DFT results

* TaPd₂Cu intermetallic (I4/mmm), (1 0 0) face, 7.7-Å-thick slab: hybrid DFT (HSE06) DOS near EF (about ±0.2 eV) 0.480 states/eV per atom
* Sn2Te3 (Pnma): r2SCAN+rVV10 atomic volume 33 Å³ per atom
* RhAgTe4 (P2/m), neutral Te vacancy (3-fold site), 24-atom cell: DFT (r2SCAN) DOS near EF (about ±0.4 eV) 0.394 states/eV per atom
* WCo₃ intermetallic (I4/mmm), (1 0 0) face, 8.9-Å-thick slab: DFT (PBEsol) surface formation energy 3.6 J/m^2
* Ta2AlC MAX phase (P63/mmc), Mn substituting for Ta, 1 in 16: r2SCAN+rVV10 DOS near EF (about ±0.4 eV) 0.303 states/eV per atom, near-EF spin polarization 6.75 %, net spin magnetisation per cell 3.497 Bohr magnetons, highest spin magnetic moment among all atomic sites 3.306 Bohr magnetons
* Sc₄Ga₂O (scandium gallium oxide) (I4/mmm), (1 0 0) face, 6.3-Å-thick slab: DFT (LDA) (remark: doubtful) workfunction 3.2 eV
* MgSc2Se (R-3m), (11-20) surface, 9.0 Å film: DFT (r2SCAN) calculated band-gap energy 0.0 eV
* RaSrBr4 (R-3m), Bi substituting for Sr, 1 in 4: DFT (PBEsol) net spin magnetisation per cell 0.999 Bohr magnetons, highest spin magnetic moment among all atomic sites 0.423 Bohr magnetons
* ordered CdSi₀.₅Ge₀.₅P₁.₅As₀.₅ (P1): WC (remark: doubtful: it includes the strain energy of another functional's geometry) alloy formation enthalpy from the C2 parent compounds Cd₂Si₂P₃As and Cd₂Ge₂P₃As -0.112 meV atom⁻¹
* LaTi₂Ga₄ intermetallic (I4/mmm), (1 0 1) face, 12.7-Å-thick slab: WC calculated band-gap energy 0.0 eV
* PdAuAg₆ intermetallic (P-6m2), Cu(Au), substituted fraction x = 1/6: DFT (LDA) (remark: doubtful: it includes the strain energy of another functional's geometry) energy of substitution 0.5 eV
* Au₄Cu₂Zn₃ intermetallic (C2/m): DFT (PBEsol) atomic volume 15 Å³ per atom
* Hf2TiS4Se2 (C2/m), sheet, 1 layer: rev-vdW-DF2 ionization potential (IP) 5.9 eV
* Co₄NiSi₁₀ (cobalt nickel silicide) (I4/mmm): GFN1-xTB (tight binding) single-crystal elastic constant C44 51.81 GPa, VRH Poisson's ratio 0.376
* NaRhS₂ (sodium rhodium sulfide) (P-3m1), (11-20) face, 10.8-Å-thick slab: HSE12s calculated smallest direct gap 1.482 eV
* Mg2Cd2Te3Se (C2): MACE-MPA-0 (machine-learned potential) S-wave velocity of the polycrystalline material 1.687 km/s, ΘD (elastic) 174.6 K
* RhCoNiAl₃ intermetallic (P4mm): MACE-MPA-0 (machine-learned potential) (remark: without LO-TO splitting) highest Γ-point phonon frequency 348 cm^-1
* CeRuSn (C2/m), (010) surface, 7.1 Å film: hybrid DFT (HSE06) workfunction 3.8 eV
* Mg2InPN4 (Pmn21), Hg substituting for In, 1 in 8: TM net spin magnetisation per cell 1 Bohr magnetons, highest spin magnetic moment among all atomic sites 0.297 Bohr magnetons
* Ti2Pt2In (P4/mbm), (100) surface, 11.0 Å film: HSEsol DOS near EF (about ±0.2 eV) 0.588 states/eV per atom
* MgPbSe₂ (magnesium lead selenide) (R3m): DFT (PBEsol) single-crystal elastic constant C13 38.28 GPa, single-crystal elastic constant C33 118.5 GPa, single-crystal elastic constant C44 29.97 GPa, VRH Poisson's ratio 0.304, polycrystalline longitudinal elastic wave velocity vl 3.700 km/s, S-wave velocity of the polycrystalline material 1.962 km/s
* ScAl₅N₆ (scandium aluminum nitride) (P31m): DFT (LDA) harmonic average of the effective mass of holes over crystal directions 1.110 m_e
* Ca₂MgPt₇P₃ (calcium magnesium platinum phosphide) (I-4m2), neutral v(Ca), relative to the pure elements, supercell of 26 atoms: DFT (r2SCAN) E_form 4.0 eV
* Sc₆Ru₅Sn intermetallic (C2/m), W(Sc) (9-fold site), substituted fraction x = 1/12: DFT (r2SCAN) a-axis lattice constant 8.023 angstrom, lattice constant b 13.61 angstrom, unit cell dimension c 4.534 angstrom, avg. dopant–NN distance (9 neighbors) 2.742 angstrom, ΔV_atom/V_atom -0.773 %
* CaMg₆Cu₆ intermetallic (C2/m), neutral v(Mg) (site 3 of 3), relative to the pure elements, supercell of 26 atoms: SG4 (remark: doubtful: it includes the strain energy of another functional's geometry) E_form 1.2 eV
* Ga₂AlSb₃ (gallium aluminum antimonide) (Pmm2): hybrid DFT (HSE06) calculated widest DOS gap near the Fermi level EF 1.036 eV, calculated E_gap (HOMO-LUMO) 1.036 eV
* Pd₃Al intermetallic (P4/mbm): DFT (PBEsol) E_form -0.7 eV atom⁻¹
* Nb₂CoIrPb₂ intermetallic (P-4m2): hybrid DFT (HSE06) calculated band-gap energy 1.1 eV
* Hf₈C₃N₃S₂ (P-3m1), neutral v(N) (site 1 of 2), periodic cell with 48 atoms: DFT (r2SCAN) mean radial displacement of the defect's first coordination shell (positive outward) 0.012 angstrom, maximum host-atom displacement 0.052 angstrom
* ilmenite NbLiO₃, P(O), substituted fraction x = 1/24: hybrid DFT (HSE06) (remark: doubtful) calculated widest DOS gap near the Fermi level EF 1.947 eV [observed: undoped NbLiO3 (R3c): band gap 3.88 eV (UV absorption edge)]
* Pt₂BiTe₃ (platinum bismuth telluride) (P-3m1), Sn(Bi), substituted fraction x = 1/6: r2SCAN+D3(BJ)+SOC DOS near EF (about ±0.4 eV) 0.351 states/eV per atom
* Ge2Sb4Se3Te5 (R3m): rVV10 a-axis lattice constant 4.254 angstrom, unit cell dimension c 82.01 angstrom